With r2SCAN+rVV10, we obtain for ZrHf3Al2C2 [P3m1] a formation energy per atom of -0.81 eV/atom. Calculations on LaSc4 [I4/mmm] (uniaxially strained by +2.4% along [001], zero transverse strain) with DFT (PBEsol) (remark: without LO-TO splitting) yield a highest-frequency Γ mode without LO–TO splitting of 197 1/cm. Calculations on zinc oxide [P3m1] with BEEF-vdW yield an atomic volume of 12.6 Å³/atom. When ZnO (P63mc) is measured, the volume is 11.90 Å³/atom (293 K, diffraction). Calculations on SrPb2SnTe4 [P2/m] (in the unit cell of CaPb2SnTe4) with DFT (PBEsol) yield a lowest q = 0 optical phonon frequency ν_opt (minus sign if imaginary) of 26.04 1/cm. Calculations on BiTeSe [C2/m] with DFT (PBEsol) yield a Hill shear modulus of 11.36 GPa, a VRH Young's modulus of 30.46 GPa, a ν (Hill average) of 0.341, an isotropic aggregate VP of 2.465 km s⁻¹, a S-wave velocity of the polycrystalline material of 1.212 km s⁻¹ and a ΘD (elastic) of 130.8 K. With r2SCAN meta-GGA, we obtain for ZrNi4Zn [F-43m] a cell length a of 6.711 Å, a volumetric mass density of 8.600 g/cm3 and an average nearest-neighbour interatomic distance of 2.497 Å. In the lab, it shows a = 6.792 Å (powder, X-ray diffraction). With rev-vdW-DF2, we obtain for Bi2Se2Te [R3m] an atomic volume of 30.7 Å³/atom. When Bi2Se2Te (R-3m) is measured, the volume is 29.43 Å³/atom (diffraction). Calculations on HfTa2WO10 [P4mm] (+5.4% shear, axes [110] and [001]) with DD-RSH-CAM yield a calculated minimum direct energy gap of 4.567 eV. Calculations on ZnAlGaO4 [Imma] with r2SCAN+D4 yield an average electronic part of the relative permittivity of 3.515 and a directionally averaged long-wavelength refractive index of 1.875. With HSE06 hybrid DFT, we obtain for SnSiO4 [Cmmm] (+3% shear strain between [001] and [010]) a calculated minimum direct energy gap of 4.097 eV. Calculations on In4P3As [P3m1] (uniaxially strained by +1.6% along [0001]) with GFN1-xTB (tight binding) yield a strain energy of 1.973 meV atom⁻¹ and an applied uniaxial stress (σ > 0 for tension) of 1.484 GPa. With DFT-LDA, we obtain for CO2 [Pa-3] (remark: without LO-TO splitting) a highest-frequency Γ mode without LO–TO splitting of 2466 1/cm. Experimentally, CO2 (alpha-CO2 (cubic), Pa-3) has a highest zone-centre phonon of 2344 cm⁻¹ (film, 65 K, infrared transmission spectroscopy).